Computed values

Calculations on rhombohedral Hf5C4O (R-3m) with HSE12 yield an electronic DOS in a window of about ±0.2 eV centered on the Fermi energy of 0.223 states/eV per atom. Calculations on tetragonal iron trigallide (P4_2/mnm) (-1.5% axial strain in the [100] direction) with DFT-r2SCAN yield a volume per atom of 15.4 Å³ per atom. Experimentally, unstrained FeGa3 (P42/mnm) has a volume of 16.12 Å³/atom (diffraction). Calculations on FeB-type zirconium monogermanide with DFT (LDA) yield an electronic DOS in a window of about ±0.2 eV centered on the Fermi energy of 0.254 states/eV per atom. With optB88-vdW, we obtain for orthorhombic Al3MoTi2 (Cmmm) (remark: doubtful: it includes the strain energy of another functional's geometry) an E_f of -0.34 eV per atom. Calculations on rhombohedral AgRuF6 (R-3) (-2.4% axial strain in the [0001] direction) with DFT-HSE06 (remark: doubtful) yield a me* of 4.18 m_e. With DFT-PBEsol, we obtain for Ge4S2SeTe (R3m) (R3m order with 40% unlike pairs) (remark: doubtful: it relaxed to a cell whose proportions differ from the given one's by over 8%) a volume per atom of 21.6 Å³ per atom. Calculations on Mg2SnGeO4 (Cm) with DFT-PBEsol yield a direction-averaged hole mass mh (harmonic mean) of 0.640 m_e. Calculations on Ru3CoPt2Ni2 (Pmmm) with TM yield a net magnetic moment μ of 0.46 μB per atom. With DFT-PBEsol, we obtain for tetragonal AlNaGeSe4 (I-4) (remark: without LO-TO splitting) an ω_max(Γ) of 375 cm⁻¹. Calculations on tetragonal Ni6CoZr (P4/mmm) with vdW-DF-C09 (remark: doubtful: it includes the strain energy of another functional's geometry) yield an E_f of -0.16 eV per atom. With DFT-r2SCAN, we obtain for rhombohedral Tl2Ni3Se2 (R-3m) a volume per atom of 18.4 Å³ per atom. Calculations on rhombohedral nickel titanate (R32) (R32 atomic arrangement with 12% mixed pairs) with DFT-PBEsol yield an E_f of -2.09 eV per atom. In experiments on NiTiO3 (R-3), the formation enthalpy is -287.35 kcal/mol (298 K). Calculations on manganese aluminum boride MAB phase (+2% axial strain in the [001] direction) with DFT-HSE06 yield a calculated band gap Eg of 0.00 eV. When unstrained Mn2AlB2 (Cmmm) is measured, the band gap is 0 eV (metallic, no gap). Calculations on orthorhombic Sc2SiSe (Cmcm) with PET-MAD-S 1.6 (machine-learned potential) yield a volume per atom of 19.1 Å³ per atom. Calculations on LiNa2VSe4 (I-42m) with DFT-HSE06 yield a calculated band gap Eg of 1.75 eV. With DFT-HSE06, we obtain for hexagonal AlIrSc (P-62m) an electronic DOS in a window of about ±0.2 eV centered on the Fermi energy of 0.480 states/eV per atom. Calculations on tetragonal Sn2CoNiSr (P4/nmm) (-0.5% equibiaxial strain in (001)) with CHGNet 0.3.0 (machine-learned potential) yield an E_strained − E_unstrained of 0.279 meV per atom and an average in-plane stress (tensile positive) of -0.429 GPa. With DFT-PBEsol, we obtain for cubic GaWBa2O6 (Fm-3m) a volume per atom of 12.8 Å³ per atom. Calculations on hexagonal In2MgN (P6_3/mmc) with DFT-PBEsol yield a volume per atom of 18.1 Å³ per atom. Calculations on cubic Cu4AgNb (F-43m) with DFT (LDA) (remark: without LO-TO splitting) yield an ω_max(Γ) of 400 cm⁻¹. Calculations on In6PAs2Sb3 (Cm) with DFT-PBEsol yield a calculated band gap Eg of 0.00 eV. Calculations on Cu2Bi2O2SSe (P4mm) with r2SCAN+D3(BJ) yield an E_f of -0.80 eV per atom. With DFT-PBEsol, we obtain for tetragonal manganese telluride (I4/m) a volume per atom of 20.8 Å³ per atom. As measured, MnTe (P63/mmc) has a volume of 24.89 Å³/atom (diffraction). Calculations on CdHg3Zn3Te7 (R3m) with Stillinger-Weber (force field) yield an arithmetic mean of the Voigt and Reuss shear moduli of 17.72 GPa, a VRH Young's modulus of 47.30 GPa, an elastic stiffness coefficient c11 of 77.95 GPa, an elastic stiffness coefficient c12 of 37.19 GPa, an elastic stiffness coefficient c13 of 32.13 GPa and an elastic stiffness coefficient c33 of 70.47 GPa.